Simulation summary

When Ga6N3P2As (P3m1) ((0001)-plane biaxial strain: +1.2%) is calculated with DFT-PBEsol, the volume is 16 Å³/atom.
When WRu3N4 (P-3m1) is calculated with PET-MAD-S 1.6 (machine-learned potential), the heat of formation is 0.3 eV/atom.
When SbNb2VO10 (Pm) is calculated with DFT-r2SCAN, the electron band mass is 1.27 m_0.
We ran DFT-PBEsol on MoAs2 (C2/m) (started as C2/m) and found that its density of states within about 0.2 eV of the Fermi energy is 0.349 states/eV per atom.
We ran MACE-MPA-0 (machine-learned potential) on Li2MnMo3O8 (P63mc) (remark: doubtful: it relaxed to a cell whose proportions differ from the given one's by over 8%) and found that its minimum optical phonon frequency ω_min at the Γ point (imaginary modes negative) is 42.25 cm^-1.
When α-MgCl2 (R-3m) ((0001)-plane biaxial strain: +3%, cell clamped out of plane) is calculated with PBE+D3(BJ), the εs is 6.
When RuIr (P-6m2) ((10-10)-plane biaxial strain: +0.5%) is calculated with WC, the density of states within about 0.2 eV of the Fermi energy is 0.878 states/eV per atom and the average Fermi velocity is 5.564 10⁵ m/s.
When PdPtS2 (R3m) is calculated with rev-vdW-DF2, the minimum optical phonon frequency ω_min at the Γ point (imaginary modes negative) is 123.5 cm^-1.
When ordered HfS1.6Se0.4 (P-3m1) is calculated with PBE+D3(BJ), the heat of formation is -1.6 eV/atom.
We ran PBE+U on K6PbNiO5 (P-1) and found that its a-axis length is 6.399 angstrom, its lattice parameter b is 7.646 angstrom and its unit-cell parameter c is 12.55 angstrom.
We ran mBJ on ordered Zr0.5Ti0.5O2 (P2/c) and found that its calculated band gap is 3.8 eV. As measured, Zr0.5Ti0.5O2 (alloy, Pbcn) has a band gap of 3.65 eV (diffuse reflectance at room temperature).
We ran DFT-PBE on ScTlSe2 (R-3m) (-3.6% [0001] uniaxial strain, lateral dimensions fixed) (remark: without LO-TO splitting) and found that its maximum zone-center phonon frequency (no LO-TO splitting) is 259 cm^-1.
When Ba2NbSnO6 (P4/mmm) is calculated with DFT-PBEsol, the density of states within about 0.2 eV of the Fermi energy is 0.071 states/eV per atom.
When cristobalite-type GeO2 (P41212) is calculated with HSE06@PBE, the calculated band gap is 5.4 eV. Experiment gives GeO2 (rutile, P42/mnm) a band gap of 4.68 eV (10 K, optical absorption).
We ran HSE06@PBE on CdHg2Te3 (C2) (+0.75% uniaxial strain along [100]) and found that its calculated band gap is 0.8 eV.
When Hf2Ti3CN4 (R-3m) is calculated with SevenNet-l3i5 (machine-learned potential), the volume is 11 Å³/atom.
When ordered W0.5Mo0.5AsI (P-6m2) is calculated with DFT (LDA), the density of states within about 0.2 eV of the Fermi energy is 0.961 states/eV per atom.
When SrAl2HfO6 (R32) is calculated with PBE0@PBE, the calculated band gap is 6.2 eV.
When spinel Si3N4 is calculated with DFT (LDA), the crystal density is 4.091 g/cm³, the mean nearest-neighbor separation is 1.794 angstrom, the a-axis length is 7.694 angstrom and the shortest Si–X distance (X any atom) is 1.765 angstrom. In experiments on it, the density is 3.93 g/cm³ (γ, powder, X-ray density, X-ray diffraction) and a = 7.738 Å (γ, spinel).
When TaZr2W4Al (P4/mmm) (lattice fixed to that of TaNb2W4Al) is calculated with LDA (VWN), the density of states within about 0.2 eV of the Fermi energy is 0.997 states/eV per atom.
We ran DFT-PBE on Co2PtCu4 (R3m) (-2.4% biaxial strain in the (0001) plane) and found that its net magnetization is 0.5 Bohr magnetons per atom.
We ran GW (G0W0 from PBEsol) on ordered Cd0.5Zn0.5S (P3m1) and found that its calculated band gap is 2.4 eV.
When PdPt3GeSi (Pmma) is calculated with DFT-PBEsol (remark: doubtful: it includes the strain energy of another functional's geometry), the heat of formation is -0.4 eV/atom.
We ran revPBE+D3 on ZnSnF6 (Pm) (remark: doubtful) and found that its harmonic average of the effective mass of holes over crystal directions is 8.890 m_0.
When In2O3 (Pbcn) is calculated with DFT-PBEsol, the volume is 12 Å³/atom. As measured, In2O3 (R-3c) has a volume of 12.61 Å³/atom (diffraction).
We ran DFT-PBEsol on TiMo2CrB4 (Amm2) (+2% biaxial strain in the (100) plane, other dimensions held) and found that its density of states within about 0.2 eV of the Fermi energy is 0.547 states/eV per atom, its spin polarization around the Fermi energy is 18.12 % and its maximum site-projected spin moment is 0.807 Bohr magnetons.
We ran PET-OMAD-S (machine-learned potential) on Ge and found that its volume is 23 Å³/atom. In experiments on it, the volume is 22.63 Å³/atom (298 K, diffraction).
When PbSnTi2O6 (P4/mmm) is calculated with DFT-PBEsol, the volume is 12 Å³/atom.
When ordered Ga0.5Al0.5N (P3m1) is calculated with PET-OMat-S (machine-learned potential), the heat of formation is -1.0 eV/atom.
When ordered Cd0.5Zn0.5Se (Cm) ((001)-plane biaxial strain: -0.8%) is calculated with DFT-PBEsol, the harmonic average of the effective mass of holes over crystal directions is 0.204 m_0, the elastic strain energy is 0.913 meV atom⁻¹ and the average in-plane stress (tensile positive) is -0.618 GPa.
When MoReSe4 (P-6m2) is calculated with rev-vdW-DF2, the net magnetization is 0.1 Bohr magnetons per atom.
We ran r²SCANh on Li3VO4 (Pmn21) and found that its calculated band gap is 5.2 eV. Measurements on it find an optical gap of 3.87 eV (single crystal, UV-visible transmission edge).